Computed values

Task: estimate the PBEsol result for AsGa3Sb2(11-20) in P3m1 (4.2 Å thick layer).
Answer: ionisation energy 4.96 eV

Experiment gives CuInSe2 (I-42d) an electron affinity of 4.58 eV.
Task: estimate the LDA result for the (110) surface of chalcopyrite CuInSe2 in I-42d (4.1 Å film).
Answer: EA 4.45 eV

Task: estimate the PBEsol result for BrClLi2(110) in P4/mmm (5.3 Å thick layer) (remark: doubtful: it includes the strain energy of another functional's geometry).
Answer: surface energy per unit area 0.20 J/m^2

Q: What does SevenNet-0 (machine-learned potential) give for N2STi2 in Cmc2_1?
A: The bulk modulus K is 20 GPa.

Q: What does PBE give for LaNbO8TaY in C2?
A: The directionally averaged hole effective mass (harmonic mean) is 1.767 mₑ and the ΔH_mix relative to LaYNb2O8 (C2) and LaYTa2O8 (C2) is 0.995 meV/atom.

Measurements on O5Ta2 (phase not stated) find an electron affinity of 3.3 eV.
Q: What does HSE06@PBE give for O5Ta2(010) in Cmmm (13.0 Å thick layer)?
A: The EA is 3.98 eV.

Q: What does PBE+D3(BJ) give for a 2D form of MoSe4W in Pmmn (number of layers: 1)?
A: The average nearest-neighbor distance is 2.532 angstrom, the height difference Δz between the highest and lowest atoms is 3.360 angstrom, the length of lattice vector a is 3.285 angstrom and the unit-cell parameter b is 5.690 angstrom.

Task: estimate the rVV10 result for a sheet of BN in P-6m2 (2 layers).
Answer: average nearest-neighbor distance 1.454 angstrom, height difference Δz between the highest and lowest atoms 3.354 angstrom and mean interlayer distance 3.353 angstrom

Task: estimate the PBE+D3(BJ) result for a 2D form of Hf2S6Zr in C2/m (number of layers: 1).
Answer: cleavage energy Ecl 0.40 J/m^2

Task: estimate the r2SCAN result for Mg-site Sn (site 2 of 7) in BaGaMg14 in Amm2 (7.14% Sn doping).
Answer: length of lattice vector a 10.18 angstrom, unit-cell parameter b 6.309 angstrom, c lattice constant 12.09 angstrom, average distance from the dopant site to its 12 nearest neighbors 3.239 angstrom and lattice volume change on a per-atom basis 0.113 %

Task: estimate the PET-OMat-S (machine-learned potential) result for HfTe8W(110) in P422 (18.7 Å thick layer).
Answer: surface energy per unit area 0.09 J/m^2

As measured, GaP (F-43m) has a volume of 20.24 Å³/atom (diffraction).
Task: estimate the MACE-MPA-0 (machine-learned potential) result for GaP in C2/m.
Answer: atomic volume 20.6 Å³ per atom